| Crystal | Symmetry | Case | Method | Remark | Result | measured |
|---|---|---|---|---|---|---|
| Sr3V2O8 (strontium orthovanadate) | C2 | - | LDA | - | theoretical direct gap E_g,dir 3.739 eV | Sr3V2O8 (R-3m): band gap 3.75 eV (powder, UV-vis diffuse reflectance) |
| C26H17F2NO4 | P-1 | at 2 GPa | LDA | - | theoretical direct gap E_g,dir 2.625 eV | - |
| Cs4CdZnSn2 | C2/m | - | GGA-PBEsol | - | theoretical direct gap E_g,dir 0.388 eV | - |
| AgAlGeO4 | I-4 | (001) biaxial strain, ε = +2.4% | DD-PBE0 | - | theoretical direct gap E_g,dir 3.566 eV | - |
| CaC2 (calcium dicarbide) | I4/mmm | (110) biaxial strain, ε = -3.6% | PBE0 | - | theoretical direct gap E_g,dir 4.115 eV | - |
| ZrSn2S2Se4 | Cm | - | HSE06+D3 | - | theoretical direct gap E_g,dir 1.552 eV | - |
| In2Al3Ga3P6Sb2 | Cm | - | vdW-DF-cx | doubtful: the gap is so narrow that the bands may be crossed or inverted | theoretical direct gap E_g,dir 0.018 eV | - |
| chalcopyrite AISe | - | - | HSE | - | theoretical direct gap E_g,dir 0.995 eV | band gap 1.24 eV (chalcopyrite, direct) |
| KNaBi2Ti4O12 | Amm2 | - | HSE | - | theoretical direct gap E_g,dir 4.094 eV | - |
| SrCaFeN2 | C2/m | uniaxially strained by -2.25% along [100] | HSE | - | theoretical direct gap E_g,dir 2.200 eV; largest atomic spin magnetic moment 3.221 μB; strain energy per atom 1.132 meV per atom; uniaxial stress (tension positive) -0.776 GPa | - |
| C19H14F6N2 | P-1 | - | optB88-vdW | - | theoretical direct gap E_g,dir 1.828 eV | - |
| Ag3CuSe2 | R32 | - | r²SCAN+SOC | doubtful: the gap is so narrow that the bands may be crossed or inverted | theoretical direct gap E_g,dir 0.388 eV | - |
| GaBAs2 | R3m | at the lattice parameters of InBAs2 | HSE | - | theoretical direct gap E_g,dir 0.682 eV | - |
| 6H-Ba3SrTa2O9 | - | under an applied pressure of 6 GPa | HSE | - | theoretical direct gap E_g,dir 5.807 eV | - |
| Sr2Pb4O4BrCl3 | P1 | -3% (001) biaxial strain, out-of-plane dimension fixed | r²SCANh | - | theoretical direct gap E_g,dir 3.327 eV | - |
| Sr3SnHf2O9 | P4/mmm | under an applied pressure of 1.5 GPa | WC | - | theoretical direct gap E_g,dir 3.362 eV | - |